| compound | symmetry | case | functional | result | experimental value |
|---|---|---|---|---|---|
| AsGaO2S | P4mm | - | HSE06 | theoretical lowest direct bandgap 2.836 eV | - |
| t-elemental selenium | - | - | r2SCANh | theoretical lowest direct bandgap 1.765 eV | smallest direct gap = 1.95 eV (at an unstated temperature) |
| AlPOSe3 | No. 1 | - | r2SCAN+D3(BJ) | theoretical lowest direct bandgap 2.480 eV | - |
| BaMg2Sb2 | C2/c | - | HSE06 | theoretical lowest direct bandgap 1.796 eV | - |
| niobium iron antimonide | No. 216 | (001) plane strained biaxially by -1% | M11 | theoretical lowest direct bandgap 7.002 eV | - |
| bismuth triselenide | No. 167 | - | HSE06 | theoretical lowest direct bandgap 1.534 eV | Bi2Se3 (rhombohedral alpha, R-3m): band gap = 0.35 eV |
| calcium metaniobate | No. 12 | - | HSE06 | theoretical lowest direct bandgap 5.245 eV | - |
| RbCsI2O6 | Pm | - | WC | theoretical lowest direct bandgap 3.046 eV | - |
| magnesium boronitride | No. 123 | +2.4% axial strain along [001] at fixed cross-section | mBJ | theoretical lowest direct bandgap 1.534 eV | - |
| TiSO | No. 18 | - | HSE06 | theoretical lowest direct bandgap 1.273 eV | - |
| In2TlAl2Sb5 | No. 44 | at 1.5 gigapascals | r2SCAN0 | theoretical lowest direct bandgap 1.433 eV | - |
| zinc-blende GaN | F-43m | - | revPBE0 | theoretical lowest direct bandgap 3.749 eV | band gap = 3.3 eV (cubic) |
| magnesium carbodiimide | No. 194 | applied [1-100]–[11-20] shear of +1.5% | PBEsol | theoretical lowest direct bandgap 3.871 eV | - |
| InGa2AlSb4 | No. 82 | - | evGW@r2SCAN | theoretical lowest direct bandgap 1.217 eV | - |
| 1T-hafnium(IV) sulfide | - | at 8 gigapascals | evGW0@PBEsol | theoretical lowest direct bandgap 2.398 eV | - |
| Sb4Te4SeS | No. 10 | - | HISS | theoretical lowest direct bandgap 0.549 eV | - |
| Sr2AlO3H | No. 107 | (110) plane strained biaxially by -3% | HISS+SOC | theoretical lowest direct bandgap 6.797 eV | - |
| Ga4P3As | No. 160 | - | r2SCAN+D3(BJ)-ATM | theoretical lowest direct bandgap 1.668 eV | - |
| Hg3Al3Sb3SO2 | No. 8 | - | HSEsol | theoretical lowest direct bandgap 0.944 eV; harmonic average of the effective mass of holes over crystal directions 0.284 mₑ | - |
| Cu2CdHfSe2Te2 | No. 42 | (001) plane strained biaxially by +0.5% | HISS | theoretical lowest direct bandgap 2.057 eV | - |
| BiGaO3 | No. 8 | (001) plane strained biaxially by +2%, remaining dimensions unchanged | revM06 | theoretical lowest direct bandgap 6.218 eV | - |
| Sc2GaAlN4 | P4/mmm | +1.2% biaxial strain in the (001) plane | r²SCAN | theoretical lowest direct bandgap 1.265 eV | - |
| cuprite dicopper oxide | - | - | B3LYP | theoretical lowest direct bandgap 2.515 eV | band gap = 2.16 eV |
| ZrSi2C3 | No. 44 | - | GW (G0W0@r2SCAN) | theoretical lowest direct bandgap 0.840 eV | - |